{"compound": "ZnPd2In", "space_group": "#225", "method": "HSE06 hybrid DFT", "E_f [eV per atom]": -0.7}
{"compound": "Ga2Al4PNAs4", "space_group": "#8", "system": "shear strain of +1.5% between the [001] and [010] directions", "method": "r2SCAN meta-GGA", "lowest q = 0 optical phonon frequency ν_opt (minus sign if imaginary) [cm⁻¹]": 82.97}
{"compound": "MgHgSi2P4", "space_group": "I-4", "method": "GGA-PBEsol", "remark": "doubtful", "hole effective mass (harmonic mean over directions) [m_0]": 0.373}
{"compound": "CsYHgBr6", "space_group": "P312", "method": "GGA-PBEsol", "second-order elastic constant C33 [GPa]": 10.62, "second-order elastic constant C44 [GPa]": 4.31, "Poisson's ratio (Hill)": 0.373, "longitudinal acoustic velocity (polycrystalline average) [km s⁻¹]": 1.965, "isotropic aggregate V_S [km s⁻¹]": 0.884, "elastic Debye temperature θ_D [K]": 86.79}
{"compound": "Hf2InC MAX phase", "space_group": "P63/mmc", "system": "at 4 GPa", "method": "GGA-PBEsol", "phonon-limited basal-plane resistivity at 300 K [micro-ohm cm]": 8.444, "phonon contribution to the c-axis resistivity at 300 K [micro-ohm cm]": 39.68, "electron-phonon coupling constant λ": 0.156, "electron mean free path at 300 K [nm]": 17.16, "expt.": "Hf2InC (211 MAX phase, P63/mmc) at ambient pressure: resistivity = 55 μΩ cm (300 K); Hf2InC (P63/mmc) at ambient pressure: resistivity = 20 μΩ cm (polycrystal, 295 K)"}
{"compound": "moncheite (platinum ditelluride)", "system": "uniaxial strain ∥ [11-20]: +0.5%", "method": "HSE12+SOC", "mean atomic volume [Å³/atom]": 26, "expt.": "unstrained PtTe2 (P-3m1): volume = 24.43 Å³/atom (diffraction)"}
{"compound": "ordered Mg0.5Zn0.5O", "space_group": "#160", "system": "10 GPa", "method": "GGA-PBEsol", "lowest q = 0 optical phonon frequency ν_opt (minus sign if imaginary) [cm⁻¹]": 103.0, "mean κ_lat (T = 300 K) [W m-1 K-1]": 41.78, "in-plane (⊥ c) lattice thermal conductivity at 300 K [W m-1 K-1]": 47.20, "phonon thermal conductivity along the c-axis at 300 K [W m-1 K-1]": 30.93}
{"compound": "BVO4", "space_group": "#141", "method": "GGA-PBEsol", "E_f [eV per atom]": -2.3}
{"compound": "HfPt4", "space_group": "#87", "method": "SevenNet-l3i5 (machine-learned potential)", "lowest q = 0 optical phonon frequency ν_opt (minus sign if imaginary) [cm⁻¹]": 90.85}
{"compound": "RbAg2Cl3", "space_group": "Immm", "method": "GGA-PBEsol", "lowest q = 0 optical phonon frequency ν_opt (minus sign if imaginary) [cm⁻¹]": 25.14, "ε_∞ (isotropic average)": 3.789, "orientationally averaged refractive index in the long-wavelength limit": 1.946}
{"compound": "alpha-SnSe", "space_group": "Pnma", "method": "optB88-vdW", "remark": "without LO-TO splitting", "maximum zone-center phonon frequency (no LO-TO splitting) [cm⁻¹]": 173}
{"compound": "BaCa3CdTe5", "space_group": "#8", "method": "r2SCAN meta-GGA", "bulk modulus K [GPa]": 34}
{"compound": "AcBr2I", "space_group": "#63", "method": "r2SCAN meta-GGA", "E_f [eV per atom]": -2.4}
{"compound": "MgCdHg2Se4", "space_group": "#8", "method": "GGA-PBEsol", "E_f [eV per atom]": -0.5}
{"compound": "Fe5Ga", "space_group": "C2/m", "system": "+0.8% uniaxial strain along [010]", "method": "r2SCAN meta-GGA", "remark": "without LO-TO splitting", "maximum zone-center phonon frequency (no LO-TO splitting) [cm⁻¹]": 317}
{"compound": "V2Pt3", "space_group": "#139", "method": "MACE-MPA-0 (machine-learned potential)", "E_f [eV per atom]": -0.5}